First-principles data

DFT-LDA run on RuCu2 (space group Cmcm) finished: density of states within about 0.4 eV of the Fermi level = 0.987 states/eV per atom
AM05 run on LiInS2 (space group P3m1) finished: formation energy = -0.90 eV/atom
DFT-LDA run on beta-W-type Nb3In finished: calculated band gap = 0.00 eV; vs experiment: band gap 0 eV (a metal, no gap)
MACE-MPA-0 (machine-learned potential) run on Ti3CuZn2 (space group P4/mmm) finished: formation energy = -0.14 eV/atom
DFT (PBEsol) run on Sr2PtZn (space group P4/mmm) finished: density of states within about 0.2 eV of the Fermi level = 0.585 states/eV per atom, shear modulus (Hill average) = 21.89 GPa, Young's modulus (Hill average) = 55.90 GPa, Drude plasma energy (mean over directions) = 5.019 eV, Drude plasma energy (in the basal plane) = 4.915 eV, Drude plasma energy (along c) = 5.221 eV
PET-OMAD-S (machine-learned potential) run on Ga5PAsSb3 (space group Imm2) finished: formation energy = -0.18 eV/atom
PBEsol+SOC run on zinc-blende Si0.5Ge0.5 (space group F-43m), +1% strain along [110], no Poisson relaxation finished: calculated band gap = 0.35 eV; vs experiment: Si0.5Ge0.5 (alloy, amorphous): optical gap 1.43 eV (film, hydrogenated a-Si,Ge:H, about 50 at.% Ge, magnetron sputtered, Tauc plot)
r2SCAN meta-GGA run on HP3-silicon disulfide, under biaxial strain of +1.6% in the (110) plane finished: lowest optical phonon at the zone centre (negative if imaginary) = 119.2 cm⁻¹, mean lattice thermal conductivity at 300 K = 14.66 W/(m K), lattice thermal conductivity across the c axis at 300 K = 13.02 W/(m K), lattice thermal conductivity along the c axis at 300 K = 17.93 W/(m K), mean lattice thermal conductivity at 300 K with a single isotope of each element = 14.92 W/(m K)
HSE06 hybrid DFT run on Cd2Hg3STe4 (space group Cm) finished: calculated band gap = 0.38 eV
GAM run on CaCdAsH (space group P6_3mc), +1% axial strain in the [11-20] direction finished: calculated smallest direct gap = 1.123 eV
MACE-MPA-0 (machine-learned potential) run on In2SeBr3Cl (space group Fmm2) finished: volume = 35.7 Å³/atom
r2SCAN meta-GGA run on GeP2 (space group Pa-3), at 8 GPa finished: lattice constant a = 5.814 Å, density = 4.549 g/cm³, mean distance to the nearest neighbour = 2.224 Å, shortest distance from Ge to its first shell of neighbours = 2.454 Å, longest distance from Ge to its first shell of neighbours = 2.454 Å, change in volume = -7.525 %
DFT-LDA run on Na3BiS4 (space group I-43m), on the lattice of Na3SbS4 finished: calculated smallest direct gap = 0.816 eV
PET-OMAD-S (machine-learned potential) run on Ca3MgAg5La3 (space group Imm2) finished: formation energy = -0.25 eV/atom
HSE06 hybrid DFT run on tungsten trioxide (space group Pm-3m), under biaxial strain of +2.4% in the (111) plane finished: calculated band gap = 1.66 eV; vs experiment: WO3 (P21/c): band gap 2.6 eV (n-type)
DFT-LDA run on As2SSe2 (space group R-3m) (remark: doubtful: the gap is so narrow that the bands may be inverted) finished: hole mass (harmonic mean over directions) = 0.221 m_e
r2SCAN meta-GGA run on PdAu2Zn (space group I-4m2) finished: volume = 15.9 Å³/atom
PET-OMat-S+D3(BJ) (machine-learned potential) run on BaAg2SiS4 (space group I-42m) finished: formation energy = -1.00 eV/atom
r2SCAN+D3(BJ) run on V3S5Se (space group P3m1) (remark: without LO-TO splitting) finished: highest zone-center phonon frequency = 442 cm-1
r2SCAN+rVV10 run on HfTiS3Se (space group Cm) (remark: doubtful: it includes the strain energy of another functional's geometry) finished: formation energy = -1.65 eV/atom
r2SCAN meta-GGA run on stannite-type Cu2CdGeTe4, -0.8% axial strain in the [001] direction finished: lattice constant a = 6.201 Å, lattice constant c = 11.90 Å, density = 5.970 g/cm³, mean distance to the nearest neighbour = 2.612 Å, shortest distance from Cu to its first shell of neighbours = 2.570 Å, longest distance from Cu to its first shell of neighbours = 2.570 Å; vs experiment: unstrained Cu2CdGeTe4 (I-42m): a = 6.13 Å; unstrained Cu2CdGeTe4 (tetragonal, I-42m): density 6.05 g/cm³
DFT (PBEsol) run on NaAgLiSb (space group P6_3mc) finished: lowest optical phonon at the zone centre (negative if imaginary) = 44.04 cm⁻¹
DFT-LDA run on RbCu3S2 (space group C2/m) finished: formation energy = -0.59 eV/atom
N12-SX run on Mg3ZnO4 (space group Pm-3m), +2% biaxial strain in the (001) plane finished: calculated smallest direct gap = 5.262 eV
HSE06 hybrid DFT run on SrCa3Cd2O6 (space group C2) finished: volume = 14.0 Å³/atom
MACE-MPA-0+D3(BJ) (machine-learned potential) run on HfZr2S2Se4 (space group P3m1), at 6 GPa finished: volume = 21.1 Å³/atom
r2SCAN meta-GGA run on ZrTi2Ru3 (space group P4/mmm) finished: density of states within about 0.2 eV of the Fermi level = 0.239 states/eV per atom
DFT (PBEsol) run on LaZnAs (space group P3m1) finished: formation energy = -0.87 eV/atom
DFT (PBEsol) run on ZnGa2STe2Se (space group P1) finished: hole mass (harmonic mean over directions) = 0.217 m_e, shear modulus (Hill average) = 23.19 GPa, Young's modulus (Hill average) = 58.20 GPa, highest zone-centre vibration of the computed cell = 312.9 cm⁻¹, energy of mixing from ZnGa2SSe3 and ZnGa2STe3 in the P1 structure = 12.90 meV/atom, Poisson's ratio (Hill average) = 0.255
MACE-MPA-0 (machine-learned potential) run on LuNiGa (space group P-6m2) finished: formation energy = -0.61 eV/atom
DFT (PBEsol) run on Mg2AgAu4 (space group I4/mmm) finished: phonon-limited resistivity at 300 K = 6.8 μΩ cm
PBEsol+D3(BJ) run on beta-beryllium oxide, under biaxial strain of -1.2% in the (001) plane finished: calculated smallest direct gap = 7.251 eV; vs experiment: unstrained BeO (P63mc): band gap 10.6 eV